Computed values

When Hg4Cu [I4/mmm] is calculated with DFT (LDA), the volume per atom is 19.5 A^3/atom.
When AgScBa2O4 [P4/mmm, tetragonal] is calculated with DFT-PBEsol, the volume per atom is 17.5 A^3/atom.
When Al6P3SbAs2 [Cm, monoclinic] is calculated with GFN1-xTB (tight binding), the volume per atom is 21.9 A^3/atom.
We ran HISS on Sn3S2I2 [C2/m, monoclinic] and found that its volume per atom is 34.7 A^3/atom.
When Ba2CaMoO6 [C2/m] is calculated with DFT-r2SCAN, the volume per atom is 14.8 A^3/atom. When Ba2CaMoO6 (Fm-3m) is measured, the volume is 14.71 Å³/atom (diffraction).
We ran r²SCAN+SOC on Zn2AuNb [Cmmm, orthorhombic] and found that its volume per atom is 15.7 A^3/atom.
We ran DFT-HSE06 on HfS [I41md] and found that its volume per atom is 16.8 A^3/atom.
When D022 Pt3V (+1.5% uniaxial strain along [110]) is calculated with r²SCAN+D3(BJ), the volume per atom is 14.6 A^3/atom. In experiments on unstrained Pt3V (I4/mmm), the volume is 14.36 Å³/atom (diffraction).
We ran SOGGA11 on LiNi4Sb [C2/m, monoclinic] and found that its volume per atom is 13.2 A^3/atom.
We ran MACE-MPA-0 (machine-learned potential) on MoWZr [I4mm, tetragonal] and found that its volume per atom is 17.8 A^3/atom.
We ran rSCAN on TiSiC2 [R3m, rhombohedral] and found that its volume per atom is 11.7 A^3/atom.
When Sr2MoWO6 [P-1] is calculated with vdW-DF3-opt1, the volume per atom is 12.5 A^3/atom.
We ran DFT (LDA) on MoZnO4 [I41/a, tetragonal] (at 12 GPa) and found that its volume per atom is 9.5 A^3/atom. In experiments on MoZnO4 (P-1) at ambient pressure, the volume is 14.27 Å³/atom (diffraction).
We ran DFT-PBEsol on Al2In2N3Sb [Pm, monoclinic] and found that its volume per atom is 16.5 A^3/atom.
When Mg4ZnSe5 [R3m] is calculated with DFT-PBEsol, the volume per atom is 25.4 A^3/atom.
We ran DFT-PBEsol on AgYCaSrSe4 [P2/m, monoclinic] (+0.8% biaxial strain in the (001) plane) and found that its volume per atom is 25.5 A^3/atom.
We ran mBEEF on Zr3Cd2O8 [C2/m, monoclinic] and found that its volume per atom is 14.4 A^3/atom.
We ran MACE-MPA-0 (machine-learned potential) on SnZnLi2SeTe3 [Cm, monoclinic] and found that its volume per atom is 30.0 A^3/atom.
When LiCdAs [P63mc] is calculated with DFT-r2SCAN, the volume per atom is 20.7 A^3/atom.
When Sn5S2Te3 [Cm, monoclinic] is calculated with DFT-r2SCAN, the volume per atom is 29.4 A^3/atom.
When In2GaNaI6 [R-3, rhombohedral] is calculated with r²SCAN+SOC, the volume per atom is 39.8 A^3/atom.
We ran WC on Ga6AuLa [P4/mmm, tetragonal] and found that its volume per atom is 19.6 A^3/atom.
We ran PET-OMat-S (machine-learned potential) on Mg3Hg3S4Se2 [P4mm] and found that its volume per atom is 21.1 A^3/atom.
When β-HgS [F-43m, cubic] is calculated with PET-OMAD-S+D3(BJ) (machine-learned potential), the volume per atom is 24.6 A^3/atom. In the lab, it shows a volume of 25.05 Å³/atom (diffraction).